First-principles data

Formula & Symmetry & System & Functional & Result & measured \\
\hline
Na3TaSe4 & I-43m & - & HSE06@PBE & calculated direct band gap 2.578 eV & - \\
Cd2GeSiO6 & R3 & +0.8% uniaxial strain along [0001] & HSE06 & calculated direct band gap 3.843 eV & - \\
zinc-blende AlP & F-43m & -1.5% uniaxial strain along [110] & PBEsol & static dielectric constant ε$_{0}$ 10.4 & unstrained AlP (zincblende, F-43m): static permittivity = 9.8 (298 K) \\
Ga$_{6}$N$_{3}$P$_{2}$As & P3m1 & - & r2SCAN & atomic volume 16.0 Å3/atom & - \\
ordered GeS$_{0.5}$Se$_{0.5}$ & Pmn2$_{1}$ & (010)-plane biaxial strain: -1.2% & rev-vdW-DF2 & atomic volume 21.9 Å3/atom & - \\
Nd$_{2}$CuS$_{4}$ & I4/mmm & - & PBEsol & max. atomic spin moment m$_{s}$ 2.939 μ_B & - \\
TiO2(B) & C2/m & +2.4% uniaxial strain along [010] & PBE & harmonic mean of the directional hole effective masses 3.454 m0; energy relative to the unstrained structure 4.650 meV/atom; σ$_{uniaxial}$ (tensile > 0) 5.247 GPa & unstrained TiO2 (anatase, I41/amd): hole mass = 0.8 m_e \\
zinc silicon nitride & P3m1 & uniaxial ε_[0001] = +1%, ε$_{⊥}$ = 0 & GW (G0W0 from LDA) & calculated electronic band gap 1.95 eV & - \\
Ti$_{3}$Mo$_{3}$C$_{2}$N$_{4}$ & P3m1 & - & LDA & calculated electronic band gap 0.00 eV & - \\
ordered Si$_{0.5}$Ge$_{0.5}$ & P3m1 & - & PBEsol & Voigt–Reuss–Hill shear modulus 55.84 GPa; Young's modulus (Voigt–Reuss–Hill average) 136.4 GPa; elastic tensor component C$_{11}$ 164.0 GPa; elastic tensor component C$_{12}$ 48.63 GPa; elastic tensor component C$_{13}$ 32.29 GPa & - \\
paraelectric LiNbO3 & R-3c & -1% biaxial strain in the (0001) plane & PBE & atomic volume 10.7 Å3/atom & unstrained LiNbO3 (R-3c): volume = 10.29 Å³/atom (diffraction) \\
Cu$_{4}$CrF$_{7}$ & R3m & - & PBE+U & formation energy per atom -1.78 eV atom⁻¹ & - \\